DFT results

PdTiGe in P6̄2m, hexagonal; AM05; calculated band gap: 0.00 eV
Sn₃Si₄Ge₇ in R3m, rhombohedral, +1.5% isotropic strain within the (0001) plane; hybrid DFT (HSE06); calculated band gap: 0.00 eV
VNb₂Mo₃S₁₂, sheet, in-plane ε_xx = ε_yy = -3%; DFT-PBEsol; calculated band gap: 0.00 eV
Ga2ScAlO6 in R3; DFT (r2SCAN); calculated band gap: 4.69 eV
ordered InAl₀.₅Ga₀.₅O₃ in R3, rhombohedral; DFT (LDA); calculated band gap: 2.09 eV
Al₅C₃N in P6₃/mmc, hexagonal; PBE0@PBE; calculated band gap: 3.06 eV; vs lab value: Al5C3N (alloy, P63/mmc): band gap = 2.2 eV
ordered Hf₀.₇₅Ti₀.₂₅O₂ in P2/m, monoclinic, at 3 GPa; DFT-PBE; calculated band gap: 2.31 eV
alpha-cadmium sulfate in Pmn2₁, orthorhombic, -4.5% [001] uniaxial strain, lateral dimensions fixed; DFT-PBE; calculated band gap: 3.24 eV
ordered Ge₀.₁₂₅Si₀.₈₇₅ in P4̄3m, cubic, under biaxial strain of -3.6% in the (001) plane, other dimensions fixed; GFN1-xTB (tight binding) (remark: doubtful: the gap is so narrow that the bands may be crossed or inverted); calculated band gap: 0.05 eV
Mo₂YRbO₆ in P4/mmm, tetragonal; DFT-PBE; calculated band gap: 0.00 eV
ordered Hf₀.₅Zr₀.₅GeO₄ in I4̄, tetragonal, -3% isotropic strain within the (001) plane; HSE06@PBE; calculated band gap: 6.24 eV
Mg4H2O5 in P-3m1; optB88-vdW; calculated band gap: 4.52 eV
InGaN2 in Cm; DFT (LDA); calculated band gap: 0.62 eV; vs lab value: In0.5Ga0.5N (alloy, wurtzite, P63mc): band gap = 1.75 eV (film, 295 K, optical absorption)
ordered Cd₀.₅Hg₀.₅Te in P3m1, trigonal; DFT-PBEsol; calculated band gap: 0.00 eV
NbW₂C₃ in P3̄m1, trigonal, lattice fixed to that of Ta₂NbC₃; DFT-PBE; calculated band gap: 0.00 eV
3C-silicon carbide in F4̄3m, cubic; DFT (r2SCAN); calculated band gap: 1.72 eV; vs lab value: band gap = 2.4 eV (3C, 300 K)
GeSiO4 in F-43m; hybrid DFT (HSE06); calculated band gap: 6.05 eV
ordered MoSe₀.₅Te₁.₅ in P3m1, trigonal, uniaxial strain ∥ [0001]: -2%; LDA (VWN); calculated band gap: 0.43 eV
rocksalt lead telluride in Fm3̄m, cubic; DFT-PBE; calculated band gap: 0.83 eV; vs lab value: band gap = 0.31 eV (cubic, 298 K)
rutile tin dioxide, uniaxial strain ∥ [100]: -2%; HSE06@PBE; calculated band gap: 2.77 eV; vs lab value: unstrained SnO2 (rutile, P42/mnm): band gap = 3.5 eV
CdMg₂PAs in P3m1, trigonal, +2.4% isotropic strain within the (0001) plane; RPBE+D3; calculated band gap: 0.43 eV
Co₃Fe₄Mn in Pm, monoclinic, uniaxial strain ∥ [001]: -1%; DFT-PBE; calculated band gap: 0.00 eV
tetragonal BaO2 in I4/mmm; hybrid DFT (HSE06); calculated band gap: 3.76 eV
PtHfS₄ in P2/m, monoclinic, -4.5% [001] uniaxial strain, lateral dimensions fixed; HSE06@PBE; calculated band gap: 1.08 eV